DFT results

We ran r²SCAN on TiCrSr₂O₆ in P4/mbm, No. 127 and found that its heat of formation is -3.06 eV per atom.
We ran r²SCAN on VCa₂O₄ in Cmce, No. 64 and found that its volume per atom is 11.8 Å3/atom.
We ran DD-r2SCANH with spin-orbit coupling on KRbO in P4̄3m, No. 215 and found that its calculated E_gap is 4.31 eV.
We ran r2SCAN+U on MoVNbO₈ in P1, No. 1 and found that its volume per atom is 13.5 Å3/atom.
When Os₂TiSi₂ in I4/mmm, No. 139 is calculated with GGA-PBE, the calculated E_gap is 0.00 eV.
We ran GGA-PBE on RhNpGe in Pnma, No. 62 and found that its largest local moment is 3.21 Bohr magnetons, its magnetisation μ0M is 0.00 T, its spin polarization ratio at the Fermi energy (absolute value) is 0.0 % and its magnetic energy difference ΔE = E_other − EFM (lowest-energy other order) is -27 meV per magnetic atom.
When RhBC₄N₄ in Amm2, No. 38 is calculated with r²SCAN, the net magnetic moment μ is 0.00 μ_B/atom.
We ran r²SCAN on Be₄RhNb in Cmmm, No. 65 and found that its heat of formation is -0.30 eV per atom.
When CsNaH2Se2 in I4/m is calculated with G0W0 with the Bethe-Salpeter equation (from r2SCAN), the calculated optical gap E_opt from G_0W_0 plus the Bethe-Salpeter equation is 4.47 eV, the lowest direct exciton energy (G0W0+BSE) is 4.56 eV and the calculated exciton binding energy Eb accounted for in the optical band gap is 0.63 eV.
When Zn₄Pt₃Ir in I4/mmm, No. 139 is calculated with r²SCAN, the net magnetic moment μ is 0.00 μ_B/atom.
When rhombohedral antimony is calculated with GGA-PBE, the volume per atom is 31.9 Å3/atom. Experiment gives it a volume of 30.14 Å³/atom (diffraction).
We ran r²SCAN on Cr2B in Fddd and found that its largest local moment is 1.05 Bohr magnetons, its magnetisation μ0M is 0.00 T, its spin polarization ratio at the Fermi energy (absolute value) is 0.0 % and its magnetic energy difference ΔE = E_other − EFM (lowest-energy other order) is -20 meV per magnetic atom.
We ran r²SCAN on Ga₂Ti₃ in P4/mbm, No. 127 and found that its volume per atom is 16.5 Å3/atom.
We ran r²SCAN on USbAs in P4/nmm and found that its density is 9.68 g/cm³, its ΔE vs. competing phases is 23 meV atom⁻¹, its cohesive energy per atom is 4.40 eV per atom and its N(EF) is 0.29 per eV per atom. In experiments on it, the density is 9.9 g/cm³ (Cu2Sb type, X-ray density, X-ray diffraction).
When Ta₂Ho₃B₁₀ in P6/mmm, No. 191 is calculated with GGA-PBE, the density is 10.10 g/cm³, the ΔE vs. competing phases is -66 meV atom⁻¹ and the N(EF) is 0.15 per eV per atom.
When NbLiN₂ in P2₁/m, No. 11 is calculated with PBEsol, harmonic, the lowest Γ-point optical phonon frequency (PBEsol, negative if imaginary) is 52 cm-1, the highest Γ-point phonon frequency without LO-TO splitting (PBEsol) is 705 cm-1, the PBEsol-calculated frequency of the lowest-lying cell-doubling phonon (negative for an unstable mode) is 13 cm-1, the most negative imaginary-mode wavenumber calculated with the PBEsol functional (0 if none) is 0 cm-1, the upper edge of the PBEsol phonon spectrum is 727 cm-1 and the mean vibrational frequency calculated with the PBEsol functional is 378 cm-1.
When BeNi₂As in Pmmn, No. 59 is calculated with GGA-PBE, the net magnetic moment μ is 0.00 μ_B/atom.
When NiCrSi in Pnma, No. 62 is calculated with r²SCAN, the largest local moment is 2.89 Bohr magnetons and the spin polarization ratio at the Fermi energy (absolute value) is 0.0 %.
When ZnThSbN in P4/nmm, No. 129 is calculated with r²SCAN, the density is 8.48 g/cm³, the ΔE vs. competing phases is -67 meV atom⁻¹ and the cohesive energy per atom is 4.85 eV per atom.
We ran r2SCAN with spin-orbit coupling on PdICl in Pc, No. 7 and found that its valley splitting at the valence band maximum (r2SCAN) is 0.000 meV.
When LuLiSe₂ in R3̄m, No. 166 is calculated with HSE, the calculated E_gap is 2.50 eV.
When Cr₃OsO₈H₂ in C2/m, No. 12 is calculated with r²SCAN, the volume per atom is 9.0 Å3/atom.
We ran r²SCAN on NiCoKAs₂ in I4̄m2, No. 119 and found that its shear modulus μ is 28 GPa and its Young's modulus of elasticity is 68 GPa.
We ran HSE on NbKS₂ in P6₃/mmc, No. 194 and found that its calculated E_gap is 1.36 eV.